DFT results

At the r2SCAN level, NbO6SbTi in P-1, #2 ((001)-plane biaxial strain: +1%) shows a hole conductivity effective mass (directional harmonic mean) of 1.062 mₑ, an energy relative to the unstrained structure of 1.446 meV/atom and a mean in-plane stress σ∥ (positive = tensile) of 2.167 GPa.
According to PET-MAD-S 1.6+D3(BJ) (machine-learned potential), AsIn2P in P3m1, #156 (P3m1 chemical order, 17% hetero-pairs) has a formation energy from the elements of -0.36 eV/atom.
According to PBE, AlAs2Bi2Ga3 in Cm, #8 has a calculated electronic band gap of 0.00 eV.
According to PBE, a nanosheet of Mo2SSe3 (uniaxial strain of +4% parallel to the shortest primitive vector) (remark: doubtful) has a CBM depth below vacuum of 4.04 eV.
At the r2SCAN level, Re2TaTi in Pmmm, #47 ((010)-plane biaxial strain: +2%) shows a DOS within ~0.2 eV of EF of 0.468 states/eV per atom.
At the r2SCAN+D3(BJ) level, ReSSe in R3m shows a DOS within ~0.2 eV of EF of 0.910 states/eV per atom and a mean Fermi velocity ⟨vF⟩ of 2.555 10⁵ m/s.
At the LDA level, As2Cd2Eu in P-3m1, #164 (remark: doubtful) shows a DOS within ~0.2 eV of EF of 0.269 states/eV per atom and a spin polarisation near the Fermi level of 82.58 %.
At the LDA level, O8RuTiW2 in Pm, #6 (remark: doubtful: it includes the strain energy of another functional's geometry) shows a formation energy from the elements of -2.49 eV/atom.
According to EAM (force field), FeNi in P2/m, #10 has a cell volume per atom of 11.3 Å³ per atom. In experiments on FeNi (P4/mmm), the volume is 11.49 Å³/atom (diffraction).
According to PBE+U, Ag2NiO7P2 in C2/c, #15 has a calculated gap between occupied and unoccupied bands at the sampled k-points (may overestimate the band gap, reported as 0 below 0.1 eV) of 1.82 eV.
At the GFN1-xTB (tight binding) level, wurtzite ClCu (uniaxially strained by -1% along [11-20]) shows a cell volume per atom of 20.9 Å³ per atom. As measured, unstrained ClCu (P63mc) has a volume of 21.25 Å³/atom (diffraction).
At the r2SCAN level, Nb3TaTe8 in P2/m, #10 shows a DOS within ~0.4 eV of EF of 0.591 states/eV per atom.
According to LDA, θ-Al2O3 in C2/m (-4.5% biaxial strain in the (001) plane, other dimensions held) has an electron effective mass of 0.49 mₑ.
At the SevenNet-0 (machine-learned potential) level, KBe2BO3F2 in R-3c shows a total energy with respect to the R32 structure of 0.020 meV/atom.
According to r2SCAN, LaO8Si2Ta in I-4m2, #119 (remark: doubtful) has an electron effective mass of 2.48 mₑ.
At the PET-OMat-S (machine-learned potential) level, BiO6Pb2Ta in P4/mmm, #123 shows a cell volume per atom of 15.7 Å³ per atom.
At the EAM (force field) level, AgAlNi2 in F-43m, #216 (at 6 GPa) shows a cell volume per atom of 13.4 Å³ per atom.
At the PBE level, Mo2NbSi4Ta in Pmmm, #47 shows a calculated electronic band gap of 0.00 eV.
According to PBEsol, CNZr2 in R-3m, #166 has a DOS within ~0.2 eV of EF of 0.260 states/eV per atom and a mean Fermi velocity ⟨vF⟩ of 8.008 10⁵ m/s.
At the PBEsol+D3 level, AlGaAs2 in Pmc21 shows a cell volume per atom of 22.8 Å³ per atom.
At the r2SCAN+D3(BJ) level, InLaTe3 in P3m1, #156 (remark: without LO-TO splitting) shows an ω_max(Γ) of 190 cm⁻¹.
According to revPBE, SiTi in Cmmm, #65 has a DOS within ~0.2 eV of EF of 0.594 states/eV per atom and a mean Fermi velocity ⟨vF⟩ of 4.322 10⁵ m/s.
According to PBE, PtS8Ti3 in R-3m, #166 has a bulk modulus B of 43 GPa.
According to revPBE, BaBi2Re in I-4m2, #119 (remark: doubtful: it includes the strain energy of another functional's geometry) has a formation energy from the elements of 0.12 eV/atom.
According to LDA, IrSn2 in Fm-3m has a C44 of 33.33 GPa.
At the PBE level, O4TiZr in I-4m2, #119 ((001)-plane biaxial strain: +1.5%) shows a calculated electronic band gap of 2.08 eV. Experimentally, unstrained O4TiZr (alloy, Pbcn) has a band gap of 3.65 eV (diffuse reflectance at room temperature).
According to PBE, alpha-cristobalite SiO2 in P41212 (-1% uniaxial strain along [001]) has a lowest zone-center optical phonon frequency (negative if imaginary) of 47.84 cm⁻¹ and a ⟨ε∞⟩ of 2.234. When unstrained SiO2 (P41212) is measured, the electronic permittivity is 2.2 (along c).
According to PBE+D3(BJ), SZn in P6_3/mmc, #194 (remark: doubtful: it includes the strain energy of another functional's geometry) has a total energy with respect to the P3m1 structure of 277.7 meV/atom.
According to PET-OMAD-S (machine-learned potential), Ge2O8PbSi in Cmm2, #35 has a lowest zone-center optical phonon frequency (negative if imaginary) of 96.08 cm⁻¹.
At the WC level, Ga2InS6Sc in R3, #146 shows an electron effective mass of 0.39 mₑ.
At the Stillinger-Weber (force field) level, CdSSeZn in R3m, #160 ((0001)-plane biaxial strain: -0.5%) shows an energy relative to the unstrained structure of 0.486 meV/atom and a mean in-plane stress σ∥ (positive = tensile) of -0.671 GPa.
According to PBEsol, GePdPtSi in P4mm, #99 has a crystallographic density Dx of 11.20 g cm⁻³, a nearest-neighbor distance averaged over all atoms of 2.469 Å, a cell length a of 3.457 Å, a lattice parameter c of 4.989 Å and a mean bond length between the Pd site and its 6 nearest neighbours of 2.551 Å.